Computed values

AuCaSrP (F-43m, No. 216)
functional: DFT (r2SCAN)
lowest zone-centre optic mode frequency (negative when imaginary): 79.23 cm⁻¹
direction-averaged lattice contribution to the thermal conductivity at room temperature: 1.218 W/m·K
orientation-averaged phonon thermal conductivity at room temperature for isotopically pure material: 1.222 W/m·K

CsCl-type GaCo, [001], [110] shear strain component = +6.75%
functional: AM05
lowest zone-centre optic mode frequency (negative when imaginary): 208.2 cm⁻¹

GaIn<sub>5</sub>P<sub>6</sub> (P3m1, No. 156)
functional: PET-MAD-S 1.6 (machine-learned potential)
lowest zone-centre optic mode frequency (negative when imaginary): 35.34 cm⁻¹
direction-averaged lattice contribution to the thermal conductivity at room temperature: 38.12 W/m·K
κ<sub>L</sub> (⊥ c, 300 K): 40.75 W/m·K
c-axis κ<sub>lat</sub> at room temperature: 32.87 W/m·K
orientation-averaged phonon thermal conductivity at room temperature for isotopically pure material: 38.48 W/m·K

LiH (lithium hydride) (R3m, No. 160), -4.5% biaxial (0001) strain at constant perpendicular cell length
functional: DFT (r2SCAN)
lowest zone-centre optic mode frequency (negative when imaginary): 240.0 cm⁻¹
mean high-frequency relative permittivity: 3.838
n<sub>∞</sub> (orientational average): 1.959
optical anisotropy Δn (n<sub>e</sub> − n<sub>o</sub>): 0.038
experiment: unstrained LiH (Fm-3m): electronic permittivity 3.61, refractive index 1.9847 (at 589.2 nm, 298 K, prism refraction)

SrInSnH (P3m1)
functional: MACE-MPA-0 (machine-learned potential)
lowest zone-centre optic mode frequency (negative when imaginary): 88.06 cm⁻¹

AgCs<sub>3</sub>Te (P6<sub>3</sub>/m, No. 176), under uniaxial strain of -1.5% in the [0001] direction, other dimensions fixed
functional: SevenNet-0 (machine-learned potential)
lowest zone-centre optic mode frequency (negative when imaginary): -26.00 cm⁻¹

WSrS<sub>4</sub> (I4<sub>1</sub>/a, No. 88)
functional: MACE-MPA-0 (machine-learned potential)
lowest zone-centre optic mode frequency (negative when imaginary): 53.34 cm⁻¹

Zr<sub>3</sub>S<sub>4</sub>Te<sub>2</sub> (P-3m1, No. 164), +1% (0001) biaxial strain
functional: r2SCAN+rVV10
lowest zone-centre optic mode frequency (negative when imaginary): 19.32 cm⁻¹

orthorhombic tricopper germanide, +1.5% biaxial (001) strain at constant perpendicular cell length
functional: PET-OMat-S (machine-learned potential)
lowest zone-centre optic mode frequency (negative when imaginary): 94.61 cm⁻¹

AuBa<sub>2</sub>Sb (Amm2, No. 38)
functional: PET-OMat-S (machine-learned potential)
lowest zone-centre optic mode frequency (negative when imaginary): 30.83 cm⁻¹

WC-type molybdenum monophosphide, +1.5% (11-20) biaxial strain
functional: PET-OMat-S (machine-learned potential)
lowest zone-centre optic mode frequency (negative when imaginary): 348.2 cm⁻¹

Ba<sub>4</sub>N<sub>2</sub>HI (R-3m, No. 166), +1.5% strain applied along the [0001] axis
functional: DFT (r2SCAN)
lowest zone-centre optic mode frequency (negative when imaginary): 23.32 cm⁻¹
mean high-frequency relative permittivity: 5.628
n<sub>∞</sub> (orientational average): 2.372

HgZn3STe3 (R3m)
functional: MACE-MPA-0 (machine-learned potential)
lowest zone-centre optic mode frequency (negative when imaginary): 23.61 cm⁻¹

Ruddlesden-Popper dibarium stannate
functional: DFT (r2SCAN)
lowest zone-centre optic mode frequency (negative when imaginary): 90.73 cm⁻¹

Mg<sub>2</sub>SrH<sub>6</sub> (P-31m, No. 162), -2.25% biaxial (11-20) strain at constant perpendicular cell length
functional: vdW-DF-C09
lowest zone-centre optic mode frequency (negative when imaginary): -71.91 cm⁻¹

orthorhombic tungsten monophosphide, +4.5% (001) biaxial strain
functional: PET-OMAD-S (machine-learned potential)
lowest zone-centre optic mode frequency (negative when imaginary): 114.8 cm⁻¹

Zr<sub>4</sub>Si<sub>2</sub>CN (P-3m1, No. 164), -0.75% (0001) biaxial strain
functional: MACE-MPA-0 (machine-learned potential)
lowest zone-centre optic mode frequency (negative when imaginary): 84.84 cm⁻¹

Nb<sub>5</sub>TaAsP<sub>5</sub> (Imm2, No. 44)
functional: MACE-MPA-0 (machine-learned potential)
lowest zone-centre optic mode frequency (negative when imaginary): 57.32 cm⁻¹

MoTiS<sub>2</sub>Te<sub>2</sub> (P3m1, No. 156), [11-20], [0001] shear strain component = +1.5%
functional: r2SCAN+D3(BJ)
lowest zone-centre optic mode frequency (negative when imaginary): 23.80 cm⁻¹

Al<sub>2</sub>In<sub>3</sub>P<sub>2</sub>As<sub>3</sub> (R3m, No. 160)
functional: DFT (r2SCAN)
lowest zone-centre optic mode frequency (negative when imaginary): 37.12 cm⁻¹

Ga<sub>2</sub>Pd<sub>2</sub>SrBa (P-3m1, No. 164)
functional: hybrid DFT (HSE06)
lowest zone-centre optic mode frequency (negative when imaginary): 54.77 cm⁻¹

ordered Ba<sub>0.5</sub>Ca<sub>1.5</sub>Zn (P4mm, No. 99)
functional: hybrid DFT (HSE06)
lowest zone-centre optic mode frequency (negative when imaginary): 42.44 cm⁻¹

cubic BZO (Pm-3m, No. 221)
functional: DFT (r2SCAN)
lowest zone-centre optic mode frequency (negative when imaginary): 104.3 cm⁻¹
mean high-frequency relative permittivity: 4.483
n<sub>∞</sub> (orientational average): 2.117
optical anisotropy Δn (n<sub>e</sub> − n<sub>o</sub>): 0.000
experiment: electronic permittivity 4

AlGaB<sub>2</sub>P<sub>4</sub> (Pm, No. 6)
functional: hybrid DFT (HSE06)
lowest zone-centre optic mode frequency (negative when imaginary): 93.42 cm⁻¹